compound; symmetry; system; experiment; functional; remark; result
monoclinic KCu₄AsS₄; No. 4; -; -; vdW-DF-cx; -; formation energy -0.4 eV per atom
Cs2CdSn3Se8; P212121; -; -; LAK; -; formation energy -0.8 eV per atom
monoclinic TaCl₃; No. 12; -; TaCl3 (Fd-3m): volume = 41.17 Å³/atom (diffraction); rev-vdW-DF2; -; volume 23 Å³ per atom
tetragonal IrO₂; No. 136; -; formation enthalpy = -57.4 kcal/mol (298 K); vdW-DF-cx; -; formation energy -0.9 eV per atom
YAB (YAl₃(BO₃)₄); -; -; volume = 9.03 Å³/atom (diffraction); r2SCAN+D3; -; volume 9 Å³ per atom
cubic Ca₃Cr₂Si₃O₁₂; No. 230; -; bulk modulus = 162 GPa (uvarovite, powder, isothermal, static compression); HSEsol; -; bulk modulus 169 GPa
rocksalt RbF; -; -; highest zone-centre phonon = 156 cm⁻¹ (far-infrared reflection); r2SCAN; without LO-TO splitting; highest zone-center phonon 157 cm⁻¹
LaOs2; P63/mmc; -; -; SCAN; -; formation energy -0.1 eV per atom
c-Zr₃N₄; No. 220; -; -; PBE; -; formation energy -1.5 eV per atom
tetragonal LaAu₂Ge₂; No. 139; -; -; B3LYP; -; volume 22 Å³ per atom
siderite (FeCO₃); -; -; a = 4.692, c = 15.38 Å (siderite, single crystal, X-ray diffraction); PBE; -; "lattice constant a 4.715 Å; lattice constant c 15.469 Å"
Ni3Si; Pm-3m; -; formation enthalpy = -35.5 kcal/mol (298 K); vdW-DF3-opt2; -; formation energy -0.5 eV per atom
tetragonal BaMn₂Sb₂; No. 139; -; ordered moment = 3.83 μB (for Mn, at 6 K, by neutron diffraction, on a single crystal); LDA; -; spin moment of Mn 3.12 μB
Fe2CoGa; F-43m; -; -; r2SCAN+D4; -; "spin moment of Fe 2.77 μB; spin moment of Co 1.53 μB"
rocksalt YSb; No. 225; -; -; r2SCAN0; -; "elastic constant C33 158 GPa; elastic constant C44 33.5 GPa; elastic constant C66 33.5 GPa"
rocksalt KBr; -; -; band gap = 7.5 eV (NaCl structure, approximate value); r2SCAN0; -; calculated least direct gap 6.65 eV
griceite (LiF); -; -; shear modulus = 48.8 GPa, Young's modulus = 110 GPa, Poisson's ratio = 0.225, C11 = 113.97 GPa (NaCl type, single crystal, 298 K, adiabatic), C12 = 47.6 GPa (295 K); LDA; -; "isotropic shear modulus 62.3 GPa; isotropic Young's modulus 151 GPa; isotropic Poisson's ratio 0.211; elastic constant C11 159 GPa; elastic constant C12 51.0 GPa; elastic constant C13 51.0 GPa"
tetragonal PtHg₂; No. 123; -; Debye temperature = 167 K (tetragonal, from two-phase Hg63Pt37 sample, Mössbauer recoil-free fraction); LDA; -; "longitudinal speed of sound 3.26 km/s; transverse speed of sound 1.46 km/s; Debye temperature 174 K"
triclinic KSbSe₂; No. 2; -; -; revPBE+D3; -; formation energy -0.7 eV per atom
Pb; Fm-3m; -; shear modulus = 5.4 GPa, Young's modulus = 15.69 GPa (fcc), Poisson's ratio = 0.44 (fcc, 298 K), C11 = 49.66 GPa (fcc, single crystal, 296 K), C12 = 42.3 GPa (at room temperature, on a single crystal); rVV10; -; "isotropic shear modulus 11.2 GPa; isotropic Young's modulus 30.8 GPa; isotropic Poisson's ratio 0.375; elastic constant C11 48.9 GPa; elastic constant C12 37.4 GPa; elastic constant C13 37.4 GPa"
CsCl-type TlBr; No. 221; -; formation enthalpy = -41.5 kcal/mol (298 K); optB86b-vdW; -; formation energy -0.9 eV per atom
orthorhombic K₃Cu₃Th₂S₇; No. 63; -; -; r2SCAN+rVV10; -; cohesive energy 4.83 eV per atom
B20 MnSi; -; geometry optimized with r2SCAN; ordered moment = 0.4 μB (B20, for Mn, approximate, low-temperature helical phase); PBEsol with its own U and V; with U alone; spin moment of Mn 3.18 μB
monoclinic MoF₅; No. 12; -; formation enthalpy = -1387.4 kJ/mol, or -2.3966 eV/atom (monoclinic, 298 K); LAK; -; formation energy -2.8 eV per atom
hexagonal Na₃Sb; No. 194; lattice parameters and atomic positions from r2SCAN+rVV10; band gap = 1.1 eV (α); G₀W₀@r2SCAN; -; calculated least direct gap 1.49 eV
EuF2; Fm-3m; -; -; r2SCAN+D4; -; magnetic moment 2.3 μB per atom
monoclinic Tl₂Hg₃S₄; No. 15; -; -; HSEsol; -; calculated least direct gap 2.40 eV
Ba2CoWO6; Fm-3m; -; a = 8.106 Å (cubic double perovskite, rock-salt ordered, 300 K, neutron powder diffraction); RPBE; -; lattice constant a 8.248 Å
hexagonal BaMnO₃; No. 186; DFT+U geometry obtained with the r2SCAN functional; -; HSE06; -; calculated band gap 3.9 eV
RbCu2VS4; Ama2; on the r2SCAN structure; band gap = 1.45 eV (optical measurement); DD-r2SCANH with spin-orbit coupling; -; calculated least direct gap 2.65 eV
NaIn(TeO3)2; Pbca; on the r2SCAN structure; -; HSE06 with spin-orbit coupling; -; calculated least direct gap 4.29 eV
Heusler Ni₂MnSn; -; -; -; AM05; -; "spin moment of Ni 0.24 μB; spin moment of Mn 3.41 μB"